Computed values

Rh<sub>8</sub>V in I4/mmm, tetragonal | PET-OMAD-S (machine-learned potential) | cell volume per atom: 13.3 Å3/atom
Ba<sub>2</sub>Cu<sub>2</sub>Se<sub>5</sub>Th in C2/m, monoclinic | DFT-PBEsol | cell volume per atom: 25.5 Å3/atom
Be<sub>2</sub>CN<sub>4</sub>Si in I-4, tetragonal | DFT-r2SCAN | cell volume per atom: 7.2 Å3/atom
Cu<sub>3</sub>Nb<sub>2</sub>O<sub>8</sub> in P-1, triclinic | DFT-PBEsol (remark: not the ground state) | cell volume per atom: 11.4 Å3/atom
CoNiCuAl2 in P3m1 | vdW-DF2 | cell volume per atom: 14.4 Å3/atom
3R-copper(I) aluminate | PET-OMat-S (machine-learned potential) | cell volume per atom: 10.2 Å3/atom [experiment: volume = 10.04 Å³/atom (diffraction)]
Zr2Nb3Fe in R-3m | MACE-MPA-0 (machine-learned potential) (remark: doubtful: it relaxed to a cell whose proportions differ from the given one's by over 8%) | cell volume per atom: 18.8 Å3/atom
Mg4NbPd5 in P4/mmm | DFT-r2SCAN | cell volume per atom: 15.7 Å3/atom
Y2Sc4InGaC2 in I4/mmm | PET-OMAD-S (machine-learned potential) | cell volume per atom: 19.5 Å3/atom
NiPd<sub>2</sub>Te<sub>4</sub> in C2/m, monoclinic | DFT-r2SCAN | cell volume per atom: 22.3 Å3/atom
Pb<sub>3</sub>S<sub>3</sub>Se<sub>2</sub>Sn<sub>2</sub> in Cm, monoclinic | DFT-PBEsol | cell volume per atom: 25.9 Å3/atom
AlGaO<sub>3</sub> in R3c, rhombohedral | WC | cell volume per atom: 9.3 Å3/atom
Rh<sub>3</sub>Sc in Pm-3m, cubic | r2SCAN+rVV10 | cell volume per atom: 14.6 Å3/atom [experiment: volume = 14.93 Å³/atom (diffraction)]
Al<sub>3</sub>As<sub>8</sub>GaIn<sub>6</sub>P<sub>2</sub> in C2, monoclinic | DFT-HSE06 | cell volume per atom: 25.4 Å3/atom
AsSc<sub>4</sub>Se<sub>4</sub> in I4/m, tetragonal | DFT-HSE06 | cell volume per atom: 22.3 Å3/atom
Ag3PSe4 in I-42m | DFT-HSE06 | cell volume per atom: 25.5 Å3/atom